Benchmark for C6H6N2O4S (P21)

### Volume
| source | value | notes |
|---|---|---|
| measured | 10.79 Å³/atom | 273 K, diffraction |
| r2SCAN+rVV10 | 10.08 Å³/atom | calculated |